Simulation summary

According to r2SCAN meta-GGA, Al3 Nb1 Pd2 in P4/mmm, #123 has a volume of 15 Å³/atom.
According to HSE06 hybrid DFT, Co5 Mo1 Ti6 in Cmmm, #65 has a calculated band gap of 0.0 eV.
At the HSE06 hybrid DFT level, Ga1 La1 Se2 (001) in Cmcm, #63 (slab thickness = 8.4 Å) (remark: doubtful: the gap is so narrow that the bands may be crossed or inverted) shows a calculated band gap of 0.1 eV.
At the RS-DDH level, 2H epsilon-GaSe shows a calculated widest gap near the Fermi level of 1.832 eV and a calculated gap between filled and empty levels of 1.832 eV. Experiment gives it a band gap of 2.0 eV (300 K).
At the PET-OMat-S (machine-learned potential) level, Ag1 Cd1 Cu1 I4 in C2, #5 shows an energy of mixing from Ag2CdI4 and Cu2CdI4 in the I-42m structure of -0.048 meV/atom.
According to EV93, a sheet of PtTeSe4 in C2/m (1 layer) has an electron affinity of 4.1 eV.
At the HSE06 hybrid DFT level, C1 Ga1 Nb2 (11-20) in R-3m, #166 (slab thickness = 7.8 Å) shows a calculated band gap of 0.0 eV.
At the HSEsol level, Ga1 Ti1 Zn1 (11-20) in P-6m2, #187 (slab thickness = 8.4 Å) shows a work function of 4.7 eV.
At the PBEsol+DMFT level, C1 N2 V1 W2 (11-20) in P-6m2, #187 (slab thickness = 4.3 Å) shows a largest lasting moment of a d shell in the paramagnet of 0.451 μB, a largest instantaneous moment of a d shell of 1.814 μB and a mass enhancement of the quasiparticles of 1.192.
According to r2SCAN meta-GGA, Al2 Ba1 Se2 Te2 in Cccm, #66 has a calculated widest gap near the Fermi level of 2.520 eV and a calculated gap between filled and empty levels of 2.520 eV.
At the vdW-DF3-opt2 level, a neutral B interstitial defect in In1 Ir7 in Fm-3m, #225 (periodic cell with 32 atoms) shows a density of states within about 0.4 eV of the Fermi level of 0.802 states/eV per atom.
According to r2SCAN meta-GGA, C replacing N in B1 Ca1 N1 Ru1 in P4/nmm, #129 (1-in-8 replacement) has a density of states within about 0.4 eV of the Fermi level of 0.528 states/eV per atom.
According to r2SCAN meta-GGA, Mn replacing Ni (site 2 of 2) in Co1 Ni6 Ti1 in P4/mmm, #123 (1-in-24 replacement) has a substitution energy of -0.2 eV.
According to r2SCAN meta-GGA, Pb replacing Cd in chalcopyrite CdGeAs2 (1-in-8 replacement) has a lattice constant a of 6.056 Å, a lattice constant c of 11.30 Å, a mean distance from the doped site to its 4 nearest neighbours of 2.838 Å and a change in volume per atom of 2.361 %.
At the DFT-LDA level, a two-dimensional structure of ordered AgBr0.5Cl1.5 in Pm, #6 (layer count 2) (remark: doubtful) shows a work function of 7.0 eV.
According to DFT (PBEsol), the (010) surface of Y2RhSn in P21/m (5.8 Å film) has a work function of 3.4 eV.
At the LAK level, Cl6 Hg1 In1 Tl1 in P312, #149 shows an electron effective mass of 0.88 m_e.
At the DFT (PBEsol) level, the (010) surface of Mn6Co5Ga in Cmmm (12.0 Å film) shows a magnetic moment of 2.0 μB/atom.
According to r2SCAN meta-GGA, a neutral missing Te atom in Pb5 S2 Se1 Te2 in C2/m, #12 (30-atom supercell, referenced to the pure elements) (remark: doubtful) has a formation energy of 2.0 eV.
According to vdW-DF3-opt2, a sheet of SnGeO3 in P21/c (2 layers) has an electron effective mass of 0.66 m_e.
At the HSE06 hybrid DFT level, neutral antisite Nb on the W sublattice (next to 1 Mo, 4 Nb, 3 Ta and 6 W) in Mo1 Nb3 Ta1 W3 in R3m, #160 (periodic cell with 32 atoms) shows a density of states within about 0.4 eV of the Fermi level of 0.682 states/eV per atom.
At the DFT (PBEsol) level, Ba2 La4 O2 Sb3 in I4/mmm, #139 shows a bulk modulus of 55 GPa.
According to DFT (PBEsol), Ga2 Te5 (101) in I4/m, #87 (slab thickness = 5.1 Å) has an electron affinity of 4.0 eV.
According to r2SCAN meta-GGA, a (110) thin film of Al1 Mo1 Ru2 (ca. 8 Å thick, outermost ruthenium exchanged for copper) has a calculated band gap of 0.0 eV.
At the DFT (PBEsol) level, a neutral missing Ba atom (next to 2 S, 3 Se and 1 Te) in Ba6 S1 Se3 Te2 in C2/m, #12 (36-atom supercell, referenced to the pure elements) shows a formation energy of 6.4 eV.
At the r2SCAN+rVV10 level, Al5 Ba1 Ni1 Pt1 (010) in Imm2, #44 (slab thickness = 14.4 Å) shows a work function of 3.5 eV.
At the PET-OMat-S (machine-learned potential) level, La1 Ni2 Sc1 Si2 (11-20) in P-3m1, #164 (slab thickness = 8.2 Å) shows a surface energy of 1.4 J/m2.
According to DFT (PBEsol), Cr1 Cs2 F6 (110) in Fm-3m, #225 (slab thickness = 6.3 Å) has a surface energy of 0.1 J/m2.
According to r2SCAN+rVV10, the (10-11) surface of Ca4Au2Ge in R-3m (8.6 Å film) (remark: doubtful: it includes the strain energy of another functional's geometry) has a surface energy of 0.8 J/m2.
At the DFT (PBEsol) level, Al6 Ni1 Ti1 in C2, #5 shows a calculated band gap of 0.0 eV.
According to r2SCAN+rVV10, Ni replacing Ga in hexagonal InGaO3 in P63/mmc, #194 (1-in-8 replacement) has a net spin moment of the cell of 1 μB and a largest spin moment on one atom of 0.794 μB.
At the r2SCAN+rVV10 level, a neutral missing O atom (site 1 of 2) in Ca1 Cr2 O8 Sr1 in I-4m2, #119 (periodic cell with 36 atoms) shows a net spin moment of the cell of 2 μB and a largest spin moment on one atom of 0.889 μB.